C44: calculated and measured

CaWO4 (I41/a). Calculations give 27.6 GPa with AM05, 31.12 GPa with LDA and 27.7 GPa with PBE. Experiment gives 35.2 GPa (1.5 K, ultrasound velocities), 34 GPa (single crystal, 293 K), 33.7 GPa (scheelite, single crystal, 298 K) and 35.6 GPa (4.2 K, ultrasound velocities).

B1 RbCl. Calculations give 5.25 GPa with PBE, 5.4 GPa with HSE06 and 4.81 GPa with LDA. Experiment gives 4.7 GPa (single crystal, 300 K) and 4.75 GPa (B1, single crystal, 298 K, adiabatic).

alpha-MnAs (P63/mmc). Calculations give 59 GPa with r2SCAN. In the lab it is 37 GPa (single crystal, inverted from compliances measured by Dörfler and Bärner).

CsCl-type TlBr (Pm-3m). Calculations give 6.3 GPa with PBE0, 5.8 GPa with HSE06 and 10.48 GPa with PBEsol. Experiment gives 7.54 GPa (cubic, single crystal, 298 K), 7.56 GPa (cubic, single crystal, 293 K), 7.48 GPa (single crystal, 300 K) and 7.57 GPa (cubic, single crystal, 298 K).

rock-salt NaCl (Fm-3m). Calculations give 12.28 GPa with PBE, 12.87 GPa with LDA and 13.7 GPa with r2SCAN. In the lab it is 12.66 GPa (single crystal, 300 K).

trigonal Te (P3221). Calculations give 45.77 GPa with PBEsol, 31.03 GPa with PBE and 49.12 GPa with LDA. In the lab it is 32.7 GPa (trigonal, single crystal, 298 K), 30.94 GPa (single crystal) and 31.8 GPa (single crystal).

karelianite (V2O3). Calculations give 97.5 GPa with PBE0, 96.4 GPa with r2SCAN and 166 GPa with PBEsol. Measurements give 80 GPa (high-temperature metallic phase, 273 K).

rock-salt CaO (Fm-3m). Calculations give 78.56 GPa with r2SCAN, 81 GPa with PBE0 and 79.79 GPa with LDA. Experiment gives 81 GPa (NaCl type, single crystal, 298 K, adiabatic).